Simulation summary

crystal & space group & case & functional & remark & result & experimental value \\
\hline
AlGaN2 & P3m1 & -1% uniaxial strain along [1-100] & PBE & - & hole mass (harmonic mean over directions) 0.598 m_e; energy relative to the unstrained cell 1.016 meV/atom; uniaxial stress, positive in tension -2.968 GPa & - \\
Au3Pt4 & R3m & ε_[0001] = +3%, uniaxial & PET-OMat-S (machine-learned potential) & - & energy relative to the unstrained cell 5.856 meV/atom; uniaxial stress, positive in tension 3.848 GPa & - \\
trigonal Se & P3_121 & - & optB88-vdW & doubtful: it relaxed to a cell whose proportions differ from the given one's by over 8% & elastic constant C33 90.48 GPa; elastic constant C44 35.83 GPa; Poisson's ratio (Hill average) 0.257 & C33 74.1 GPa, C44 18.3 GPa (single crystal), Poisson's ratio 0.27 \\
CuZr & Pm-3m & +3% biaxial strain in the (111) plane, other dimensions held & PBE & - & density of states within about 0.2 eV of the Fermi level 1.504 states/eV per atom; mean Fermi velocity 2.637 10⁵ m/s; energy relative to the unstrained cell 23.70 meV/atom; mean in-plane stress, positive in tension 6.899 GPa & - \\
FIPb & - & two-dimensional (2D) nanosheet, biaxially strained in plane by -0.75% & HSE06 & - & theoretical band gap 3.24 eV & - \\
Pd3V2Sb4 & P63/mmc & - & PBE & - & magnetic moment 0.07 μB/atom & - \\
Ge3O16Sn9 & C222 & - & WC & - & electron effective mass 0.26 m_e & - \\
AlAsPdTi & Pmn2_1 & - & LDA & - & density of states within about 0.2 eV of the Fermi level 0.644 states/eV per atom & - \\
Al3As2Sb & P3m1 & - & PBEsol & - & lowest optical phonon at the zone centre (negative if imaginary) 50.21 cm⁻¹ & - \\
AsO10PTa2 & Pm & external pressure of 10 GPa & PET-OMAD-S (machine-learned potential) & - & volume 11.6 Å³/atom & - \\
CGe2Si & P-4m2 & (001) in-plane biaxial strain of +2% & PBE & - & density of states within about 0.2 eV of the Fermi level 0.063 states/eV per atom; energy relative to the unstrained cell 7.696 meV/atom; mean in-plane stress, positive in tension 3.579 GPa & - \\
AlB5Sb6 & Amm2 & - & PBE+D3(BJ) & - & formation energy 0.92 eV/atom & - \\
Co3LaSi2 & P6/mmm & - & LAK & doubtful: it includes the strain energy of another functional's geometry & formation energy -0.28 eV/atom & - \\
InNi2Sb & Immm & external pressure of 6 GPa & PBE & - & lattice constant a 4.458 Å; lattice constant b 4.458 Å; lattice constant c 6.305 Å; density 9.381 g/cm³; mean distance to the nearest neighbour 2.730 Å; shortest distance from Ni to its first shell of neighbours 2.730 Å & - \\
IrLaP & I4_1md & - & r2SCAN & without LO-TO splitting & highest zone-center phonon 332 cm-1 & - \\
La2Mg17Mn4 & Cm & - & PBE & - & formation energy 0.15 eV/atom & - \\